Computed values

| Crystal | Space group | Case | Method | Remark | Calculated E_gap [eV] | experiment |
|---|---|---|---|---|---|---|
| GaAl3O6 | Pm | +1.6% biaxial strain in the (001) plane | LDA | - | 3.03 | GaAl3O6 (alloy, R-3c): band gap = 7.88 eV (film, XPS energy-loss onset) |
| trinickel boride (Ni3B) | Pnma | - | optB88-vdW | - | 0.00 | band gap = 0 eV (a metal, no gap) |
| Cu2Ag5In3 | Pm | external pressure of 1.5 GPa | PBE+D3 | - | 0.00 | - |
| cinnabar-type mercury selenide | - | fixed HgS cell | PBE+D4 | - | 0.55 | unstrained HgSe (F-43m): band gap = 0.0 eV (zero-gap material) |
| K2LuAgI6 | Fm-3m | - | PBE0@PBE | - | 3.95 | - |
| HT-clinoenstatite magnesium metasilicate | - | fixed MgGeO3 cell | r²SCAN | - | 4.63 | unstrained MgSiO3 (enstatite, Pbca): band gap = 8.8 eV (300 K, normal-incidence specular reflectance) |
| HfSnO4 | P-4m2 | external pressure of 3 GPa | HSE06@PBE | - | 3.25 | - |
| ordered MoS0.5Se1.5 | P-6m2 | -1.5% (0001) biaxial strain | HSE06@PBE | - | 0.88 | - |
| ZrNbSi2 | Pmmm | external pressure of 2.5 GPa | WC | - | 0.00 | - |
| FeCo3 | Cmmm | - | LDA | - | 0.00 | - |
| ScGaAl2O6 | R3 | - | PBEsol | - | 4.06 | - |
| beta-cristobalite silica | I-42d | - | GW (G₀W₀@PBE) | - | 8.76 | SiO2 (phase not stated): band gap = 9.0 eV (300 K) |
| Au2BiScO4 | P-3m1 | - | vdW-DF-cx | - | 1.14 | - |
| BaSnS3 | P63/mmc | - | HSE06+D3(BJ) | - | 1.32 | - |
| Sn3PtSe8 | P-3m1 | +1.6% biaxial strain in the (0001) plane | r2SCAN+rVV10 | doubtful: the gap is so narrow that the bands may be crossed or inverted | 0.09 | - |
| spinel ZnGa2O4 | Fd-3m | +2% uniaxial strain along [111] | PBEsol | - | 2.39 | - |
| antiferrodistortive strontium titanate | - | under uniaxial strain of +2% in the [001] direction, other dimensions fixed | HSE06+D3(BJ)-ATM | - | 3.44 | unstrained SrTiO3 (perovskite, I4/mcm): band gap = 3.26 eV (single crystal, 3 K, optical absorption) |
| BaH2 | Pnma | - | HSE06 | - | 3.71 | - |
| NbMoIr6 | P-6m2 | - | WC | - | 0.00 | - |
| K3ZnH5 | I4/mcm | -1.5% biaxial strain in the (001) plane | HSE06@PBE | - | 4.80 | - |
| ordered Sc0.5Al0.5N | C2/m | - | HSE06 | - | 1.91 | - |
| LaScSi2O7 | C2 | +2.4% (010) biaxial strain | HSE06 | - | 6.36 | - |
| ordered In0.75Sc0.25N | Pm | - | HSE06 | - | 1.73 | - |
| orthorhombic germanium selenide | - | - | HSE06 | - | 1.43 | band gap = 1.2 eV (optical) |